Simulation summary

PET-OMAD-S (machine-learned potential) gives WMo7N8 (space group P3m1) (-3% biaxial strain in the (0001) plane) an atomic volume of 9 A^3/atom. GFN1-xTB (tight binding) gives CuPt-ordered GaAlAs2 (space group R3m) (+3.6% uniaxial strain along [0001]) an atomic volume of 23 A^3/atom. PBE gives InP ((001)-plane biaxial strain: +2%) an atomic volume of 27 A^3/atom. In experiments on unstrained InP (F-43m), the volume is 25.27 Å³/atom (diffraction). r2SCAN gives M'-YTaO4 a calculated electronic band gap of 4.6 eV. As measured, it has an optical gap of 5.1 eV (at an unstated temperature, from absorption and luminescence, on a powder). PBEsol predicts that Sr2TiTaO6 (space group P4/mmm) has an electronic DOS in a window of about ±0.2 eV centered on the Fermi energy of 0.204 states/eV per atom. PBE0@PBE gives monoclinic YNbO4 (space group P2/c, #13) (initial space group Pc) a calculated direct band gap of 6.463 eV. In experiments on YNbO4 (C2/c), the band gap is 4.1 eV. MACE-MPA-0 (machine-learned potential) predicts that tetragonal Mn6ZnGaC2 (space group P4/mmm, #123) has a bulk modulus B0 of 157 GPa. r2SCAN gives rhombohedral Ti5AlSiC3 (space group R3m, #160) an electronic DOS in a window of about ±0.2 eV centered on the Fermi energy of 0.328 states/eV per atom. r2SCAN predicts that NbTi2Mo3N6 (space group P3m1) (at 7.5 GPa) has an electronic DOS in a window of about ±0.4 eV centered on the Fermi energy of 0.484 states/eV per atom. PBEsol predicts that MgCu2O3 (space group Pmmn) (-3% biaxial strain in the (001) plane) has a lattice parameter a of 3.900 Å, a b-axis length of 9.039 Å, a lattice constant c of 3.292 Å, a density of 5.706 g/cm3, an average nearest-neighbor distance ⟨dNN⟩ of 1.922 Å and a shortest bond length from O to its first coordination sphere of 1.896 Å. In experiments on MgCu2O3 (Pmmn), a = 4, b = 9.35, c = 3.19 Å (diffraction, on the paper's own axes). BLYP predicts that orthorhombic NbV2Si6 (space group C222, #21) has an electronic DOS in a window of about ±0.2 eV centered on the Fermi energy of 0.510 states/eV per atom. r2SCAN gives monoclinic Co2Pd3Ni3Ge8 (space group Pm, #6) an electronic DOS in a window of about ±0.4 eV centered on the Fermi energy of 0.343 states/eV per atom. PBE predicts that Li3PS2Se2 (space group P-42m) (Cmm2 order with 57% unlike pairs) has a bulk modulus B0 of 30 GPa. PBEsol gives trigonal TaSiC2 (space group P3m1, #156) an E_form of 0.1 eV per atom. LDA predicts that orthorhombic WMoN2 (space group Pmm2, #25) (uniaxially strained by -1% along [100]) (remark: doubtful: the average over energy may be far from the value at the Fermi level itself, and can even change the other way) has an electronic DOS in a window of about ±0.2 eV centered on the Fermi energy of 0.515 states/eV per atom. PBE predicts that Ta2GeSn (space group P3m1) has an E_form of 0.6 eV per atom. r2SCAN+D3(BJ) gives trigonal Lu2Bi2AsCl (space group P3m1, #156) (under 1 GPa pressure) a lattice parameter a of 3.820 Å, a lattice constant c of 25.96 Å, a density of 8.891 g/cm3, an average nearest-neighbor distance ⟨dNN⟩ of 2.919 Å, a shortest bond length from Bi to its first coordination sphere of 2.815 Å and a largest Bi–ligand distance in the first coordination shell of 3.820 Å. LAK predicts that Mn3Fe3Sn2 (space group P4mm) has a net spin moment of 2.5 Bohr magnetons per atom. SevenNet-0+D3(BJ) (machine-learned potential) gives ScInN2 (space group R-3m) an atomic volume of 12 A^3/atom. r2SCAN gives HfTi2Nb2N5 (space group R3m) (-2% uniaxial strain along [11-20]) an electronic DOS in a window of about ±0.2 eV centered on the Fermi energy of 0.365 states/eV per atom, a strain energy per atom of 5.547 meV atom⁻¹ and a longitudinal stress in uniaxial tension (+) or compression (−) of -8.171 GPa. PBEsol predicts that calcite-type GaBO3 (space group R-3c) has a density of 4.952 g/cm3, an average nearest-neighbor distance ⟨dNN⟩ of 1.505 Å, a lattice parameter a of 4.590 Å, a lattice constant c of 14.17 Å and a mean distance d_avg of the 6 nearest atoms from the Ga site of 1.996 Å. Experimentally, it has a = 4.571, c = 14.192 Å (single crystal, 293 K, single-crystal X-ray diffraction). r2SCAN predicts that tetragonal Ti2CuAl (space group P4/mmm, #123) ((001)-plane biaxial strain: +1%) has a calculated electronic band gap of 0.0 eV. r2SCAN predicts that NiCu5 (space group P-3m1) (remark: doubtful: it includes the strain energy of another functional's geometry) has an E_form of 0.0 eV per atom. PBEsol predicts that tetragonal MoCo2Al (space group P4/mmm, #123) (remark: doubtful: the cell is unstable against strain in DFT) has an elastic tensor component C11 of 410.8 GPa, an elastic tensor component C12 of 119.5 GPa, an elastic tensor component C13 of 156.3 GPa, an elastic tensor component C33 of 330.4 GPa and an elastic tensor component C44 of 102.4 GPa.